First-principles data

Compound & Symmetry & System & Functional & Remark & Volume [Å³ per atom] & measured \\
\hline
CuAgBiO$_3$ & Pc, No. 7 & - & DFT (PBEsol) & - & 13.9 & - \\
Eu2H3I & P-3m1 & - & hybrid DFT (HSE06) & - & 19.1 & - \\
Fe$_7$Pd & I4/mmm, No. 139 & - & hybrid DFT (HSE06) & doubtful: it relaxed to a cell whose proportions differ from the given one's by over 8% & 13.1 & - \\
simple cubic As & - & - & vdW-DF2 & - & 24.2 & As (R-3m): volume 21.33 Å³/atom (78 K, diffraction) \\
KTiCl3 & P63/mmc & - & DFT (PBEsol) & - & 23.4 & - \\
MgY$_2$Ni$_9$ & R3m, No. 160 & -1.5% (10$\bar{1}$0) biaxial strain & DFT (PBEsol) & - & 13.1 & - \\
C$_2$H$_4$N$_2$O$_2$ & P2$_1$/c, No. 14 & - & rVV10 & - & 8.8 & volume 9.30 Å³/atom (diffraction) \\
BaSrCaFeO$_6$ & I$\bar{4}$m2, No. 119 & - & PET-OMat-S (machine-learned potential) & - & 14.0 & - \\
CaAu$_4$In$_2$ & I4/mmm, No. 139 & - & DFT (PBEsol) & - & 20.2 & - \\
Mn$_2$TiS$_4$ & Cm, No. 8 & +0.8% (001) biaxial strain & PET-OMat-S (machine-learned potential) & - & 15.9 & - \\
V$_4$HfSiN$_2$ & P$\bar{6}$m2, No. 187 & - & HSE12s & - & 11.8 & - \\
Pt$_5$Ni$_3$ & I$\bar{4}$m2, No. 119 & - & MACE-MPA-0 (machine-learned potential) & - & 14.1 & - \\
Br & C2/m & at 2 GPa & rVV10 & - & 29.0 & Br (Cmce) at ambient pressure: volume 32.99 Å³/atom (170 K, diffraction) \\
Mg$_3$NbAu$_4$ & P4/mmm, No. 123 & - & BLYP & - & 18.6 & - \\
VCoGe & P4$_2$/mmc, No. 131 & - & PET-OMat-S (machine-learned potential) & - & 14.2 & - \\
Li$_2$SrAsP & I4mm, No. 107 & - & AM05 & - & 19.1 & - \\
Y$_2$NiPdGa & Imm2, No. 44 & - & PET-OMat-S (machine-learned potential) & - & 19.8 & - \\
C$_{10}$H$_{14}$O$_4$Pt & P$\bar{1}$, No. 2 & -2.4% (001) biaxial strain & HSE06+D3 & - & 9.0 & unstrained C10H14O4Pt (P-1): volume 9.54 Å³/atom (200 K, diffraction) \\
HgZn$_5$S$_5$Se & P3m1, No. 156 & -0.8% uniaxial strain parallel to [0001] & hybrid DFT (HSE06) & - & 21.4 & - \\
WS$_3$ & Pm$\bar{3}$m, No. 221 & +1% uniaxial strain parallel to [111] & DFT-LDA & doubtful: the k-mesh, or the interpolation on it, may be too coarse & 24.5 & - \\
V$_3$Te & I$\bar{4}$2m, No. 121 & - & DFT (r2SCAN) & - & 15.6 & - \\
Sb$_2$Te$_3$ & I4$_1$md, No. 109 & - & PET-OMat-S (machine-learned potential) & - & 38.3 & Sb2Te3 (R-3m): volume 31.24 Å³/atom (diffraction) \\
Ba$_2$PdO$_2$F$_2$ & I4/mmm, No. 139 & - & DFT (r2SCAN) & - & 17.3 & volume 17.19 Å³/atom (diffraction) \\
CoAu$_3$Ta$_4$ & P$\bar{3}$m1, No. 164 & - & DFT-LDA & - & 18.2 & - \\
Fe4Pt & I4/m & - & DFT (PBEsol) & - & 12.1 & - \\
CoNiCu$_2$ & P$\bar{6}$m2, No. 187 & - & SevenNet-l3i5 (machine-learned potential) & - & 11.4 & - \\
Fe$_3$Pt$_2$Pd$_5$ & P4/mmm, No. 123 & - & SevenNet-l3i5 (machine-learned potential) & - & 14.7 & - \\
Zr$_6$NiGa$_2$ & P$\bar{6}$2m, No. 189 & - & DFT (r2SCAN) & - & 19.9 & - \\
SiS$_2$ & Fd$\bar{3}$m, No. 227 & - & DFT (r2SCAN) & - & 37.6 & SiS2 (I-42d): volume 21.34 Å³/atom (diffraction) \\
Cu$_2$CdHfSe$_4$ & I$\bar{4}$2m, No. 121 & - & MACE-MPA-0 (machine-learned potential) & - & 25.2 & - \\
Zr2CrAg & P4/mmm & +2% biaxial strain in the (001) plane & SevenNet-l3i5 (machine-learned potential) & - & 18.7 & - \\
ε-FeSi & - & -4.5% (110) biaxial strain & hybrid DFT (HSE06) & - & 9.9 & - \\